{"compound": "Ga2AsCl", "space_group": "Pmn21", "method": "DFT (PBEsol)", "electronic density of states near the Fermi level (within about 0.2 eV) [states/eV per atom]": 0.056}
{"compound": "Ag2PtF6 (silver platinum fluoride)", "space_group": "P-3m1", "method": "DFT (PBE)", "direction-averaged optical dielectric constant": 3.653, "static refractive index n(0) averaged over directions": 1.911, "birefringence (n_e − n_o)": -0.040}
{"compound": "CuFe5Se6", "space_group": "P-3m1", "system": "-3% uniaxial strain along [11-20], other dimensions held", "method": "SevenNet-l3i5 (machine-learned potential)", "remark": "doubtful: a control may not isolate what it is meant to, or may not be quite as described", "strain energy [meV/atom]": 6.848, "σ (uniaxial, tension positive) [GPa]": -3.807}
{"compound": "SrLaFe2O6 (strontium lanthanum iron oxide)", "space_group": "R32", "method": "PBEsol+U", "electronic density of states near the Fermi level (within about 0.2 eV) [states/eV per atom]": 0.103, "spin polarization near the Fermi level [%]": 94.28, "maximum local spin moment [Bohr magnetons]": 3.628}
{"compound": "Lu-Sc-Tl compound Lu2ScTl9", "space_group": "P-3m1", "method": "SCAN", "electronic density of states near the Fermi level (within about 0.4 eV) [states/eV per atom]": 0.473}
{"compound": "α-SnO", "space_group": "P4/nmm", "system": "-2.4% biaxial strain in the (001) plane", "method": "PBE+D3(BJ)", "relative change in the (001) interplanar spacing [%]": 1.417}
{"compound": "W2MoO9", "space_group": "Cmmm", "system": "+3% uniaxial strain along [001], other dimensions held", "method": "DFT (PBE)", "strain energy [meV/atom]": 20.01, "σ (uniaxial, tension positive) [GPa]": 15.17}
{"compound": "PbNbO3 (lead niobium oxide)", "space_group": "Pm-3m", "method": "SevenNet-l3i5 (machine-learned potential)", "bulk elastic modulus [GPa]": 165}
{"compound": "In2AlN3", "space_group": "C2/m", "method": "DFT (r2SCAN)", "hole effective mass m_h* harmonically averaged over directions [m₀]": 0.468}
{"compound": "hcp Ru", "space_group": "P63/mmc", "system": "+1.12% shear strain between [0001] and [1-100]", "method": "MACE-MPA-0 (machine-learned potential)", "strain energy [meV/atom]": 1.026, "τ [GPa]": 2.108}
{"compound": "Hf2ZrSnO8 (hafnium zirconium tin oxide)", "space_group": "R3m", "method": "DFT (PBE)", "computed band gap [eV]": 2.53}
{"compound": "AlBN2", "space_group": "P-6m2", "method": "PBE0", "computed band gap [eV]": 4.31}
{"compound": "CuAu-I ordered In0.5Ga0.5As", "method": "DFT (PBEsol)", "C44 [GPa]": 41.78, "Voigt-Reuss-Hill Poisson ratio ν_VRH": 0.277, "Vickers hardness H_V from an empirical formula [GPa]": 4.828, "longitudinal acoustic velocity (polycrystalline average) [km/s]": 4.358, "polycrystalline transverse sound velocity [km/s]": 2.419, "Debye characteristic temperature from elastic data [K]": 272.9}
{"compound": "ordered In0.5Ga0.25Al0.25P", "space_group": "P-4m2", "system": "+1% (001) biaxial strain", "method": "DFT (r2SCAN)", "computed band gap [eV]": 1.70, "observed": "unstrained In0.5Ga0.25Al0.25P (alloy, F-43m): band gap 2.25 eV (disordered alloy, at direct-indirect crossover composition)"}
{"compound": "Sn2SSe", "space_group": "Pmm2", "method": "DFT (LDA)", "remark": "doubtful: the gap is so narrow that the bands may be crossed or inverted", "computed band gap [eV]": 0.11}
{"compound": "Li8CeO6 (lithium cerium oxide)", "space_group": "R-3", "method": "DFT (PBEsol)", "atomic volume [A^3/atom]": 9.6}
{"compound": "Cd6SeTe5", "space_group": "P3m1", "method": "mBJ", "CBM effective mass [m₀]": 0.17}
{"compound": "CdO (cadmium oxide)", "space_group": "Fm-3m", "method": "WC", "computed band gap [eV]": 0.00, "observed": "optical gap 2.5 eV (direct)"}
{"compound": "Bi2O2Se", "space_group": "I4/mmm", "method": "DFT (r2SCAN)", "atomic volume [A^3/atom]": 18.7, "observed": "volume 18.49 Å³/atom (diffraction)"}
{"compound": "TaNbWC3 (tantalum niobium tungsten carbide)", "space_group": "P3m1", "method": "DFT (r2SCAN)", "a-axis length [Å]": 3.139, "lattice constant c [Å]": 7.679, "crystal density [g/cm3]": 12.51, "mean nearest-neighbour distance [Å]": 2.207}
{"compound": "PdNiSi (palladium nickel silicide)", "space_group": "F-43m", "method": "DFT (LDA)", "E_f [eV/atom]": -0.21}
{"compound": "Ag8O3S", "space_group": "P-42m", "method": "MACE-MPA-0 (machine-learned potential)", "remark": "doubtful: it relaxed to a cell whose proportions differ from the given one's by over 8%", "C44 [GPa]": 3.46}
{"compound": "dhcp Al", "system": "initial structure: P63/mmc", "method": "DFT (PBE)", "C13 [GPa]": 54.34, "C33 [GPa]": 113.5, "C44 [GPa]": 26.96, "Voigt-Reuss-Hill Poisson ratio ν_VRH": 0.322, "longitudinal acoustic velocity (polycrystalline average) [km/s]": 6.582, "polycrystalline transverse sound velocity [km/s]": 3.375, "observed": "Al (Fm-3m): Poisson's ratio 0.34 (pure, soft), longitudinal speed of sound 6.42 km/s (polycrystal, 295 K), transverse speed of sound 3.13 km/s"}
{"compound": "Ni3Cu2Al5", "space_group": "P4/mmm", "system": "+3% uniaxial strain along [110]", "method": "DFT (PBEsol)", "remark": "doubtful: the k-mesh, or the interpolation on it, may be too coarse", "electronic density of states near the Fermi level (within about 0.2 eV) [states/eV per atom]": 0.258}
{"compound": "Ca-Co-Ag compound Ca2CoAg", "space_group": "P4/mmm", "system": "+2% (001) biaxial strain", "method": "MACE-MPA-0 (machine-learned potential)", "atomic volume [A^3/atom]": 23.4}
{"compound": "Cu2ScAlO4 (copper scandium aluminum oxide)", "space_group": "P2/m", "method": "DFT (PBE)", "E_f [eV/atom]": -2.18}
{"compound": "TiGeO4", "space_group": "Cmmm", "system": "on the lattice of SnGeO4", "method": "DFT (LDA)", "computed minimum vertical band gap [eV]": 0.819}
{"compound": "SnPtSSe3", "system": "nanosheet", "method": "DFT (r2SCAN)", "remark": "doubtful", "conduction band minimum below the vacuum level [eV]": 4.69}
{"compound": "ZrV6N7", "space_group": "R-3", "method": "rev-vdW-DF2", "remark": "doubtful: it includes the strain energy of another functional's geometry", "E_f [eV/atom]": -1.27}
{"compound": "YAl3O6 (yttrium aluminum oxide)", "space_group": "R3", "system": "+2.4% uniaxial deformation along [0001], cell otherwise fixed", "method": "DFT (r2SCAN)", "CBM effective mass [m₀]": 0.45}
{"compound": "Fe4Co4CN", "space_group": "P4/mmm", "method": "hybrid DFT (HSE06)", "maximum local spin moment [Bohr magnetons]": 2.837}
{"compound": "Ag2S", "space_group": "Cmcm", "system": "-3% uniaxial strain along [100]", "method": "MACE-MPA-0+D3(BJ) (machine-learned potential)", "remark": "doubtful: it relaxed to a cell whose proportions differ from the given one's by over 8%", "strain energy [meV/atom]": 4.042, "σ (uniaxial, tension positive) [GPa]": -2.210}